DFT results

formula  symmetry  system  measured  functional  remark  result
(112̄0) CuInSSe surface  No. 160  t_film = 8.0 Å  -  PBE  -  ionization potential (IP) 4.79 eV
Cd₂ZnCl₆  No. 164  Ga_Cd defect, 12.5% Ga-doped  -  PBE+D3(BJ)  doubtful: the moment doesn't fit the electron count, so bands are partly filled on this k-mesh  total magnetic moment per cell 0.778 Bohr magnetons; maximum spin magnetic moment on a single atom 0.318 Bohr magnetons
(112̄0) Cd₂HgS₂Te surface  No. 156  t_film = 4.3 Å  -  r2SCAN  -  average nearest-neighbour interatomic distance 2.525 angstrom; height difference between the highest and lowest nuclei in the film 3.218 angstrom; separation of the closest pair of atoms 2.467 angstrom
berndtite (SnS₂)  No. 164  -  -  LDA  -  effective mass of electrons 0.35 m_0
GeSb₂Se₄  No. 160  neutral Oᵢ defect, 28-atom supercell, referenced to the pure elements  -  vdW-DF  doubtful: it includes the strain energy of another functional's geometry  defect formation enthalpy ΔHf -0.03 eV
TiNbAlC  No. 164  neutral Cᵢ defect, 32-atom supercell, referenced to the pure elements  -  PBE  -  defect formation enthalpy ΔHf 1.44 eV
HfSe₂  -  2D sheet  -  PBE  -  ionization potential (IP) 5.44 eV
Si₅CGe₄  No. 119  -  -  PBE  -  formation energy 0.22 eV per atom
(110) vacancy-ordered double perovskite Cs₂SnCl₆ surface  -  t_film = 7.3 Å  bulk Cs2SnCl6 (Fm-3m): optical gap 4.89 eV (powder, diffuse reflectance)  PBEsol  -  computed band gap Eg 2.93 eV
LiGeTaO₅  No. 15  -  a = 7.589, b = 8.13, c = 7.509 Å (diffraction structure determination, on the paper's own axes)  PBEsol  -  cell length a 7.609 angstrom; lattice constant b 8.122 angstrom; lattice parameter c 7.505 angstrom; mass per unit volume 5.608 g/cc; average nearest-neighbour interatomic distance 1.829 angstrom; conventional unit cell angle β 119.6 degrees
diamond cubic Si  Fd-3m  -  longitudinal speed of sound 9101 m/s, transverse speed of sound 5.41 km/s, Debye temperature 625 K (approximate value)  LDA  -  speed of sound (longitudinal, polycrystalline) 8.801 km/s; transverse wave speed cT in a polycrystalline solid 5.258 km/s; θD^el 642.9 K
K₄AgAuAs₂  No. 12  -  -  PET-MAD-S 1.6 (machine-learned potential)  -  G_VRH 10.65 GPa; E_Hill 27.78 GPa; maximum phonon frequency at Γ (simulation cell) 215.7 cm⁻¹
RuCuAl4  I422  (100) surface, 5.9 Å film  -  PBEsol  -  γ_surf 1.87 J/m^2
(112̄0) BeGeAs₂ surface  No. 160  t_film = 7.6 Å  -  r2SCAN  doubtful: it includes the strain energy of another functional's geometry  γ_surf 0.81 J/m^2
Ta₂NbCN₂  No. 38  -  -  PBEsol  -  mean atomic volume 11.4 Å³ per atom
CuGa₅Se₈  No. 111  neutral V_Se defect (next to 3 Ga), 28-atom supercell, referenced to the pure elements  -  PBEsol  -  defect formation enthalpy ΔHf 2.54 eV